Benchmark for RbCuPdF5 (Pnma)

Volume
- calculated, r2SCAN+U: 15.08 Å³/atom
- calculated, r2SCAN: 15.1 Å³/atom
- lab: 16.70 Å³/atom (diffraction)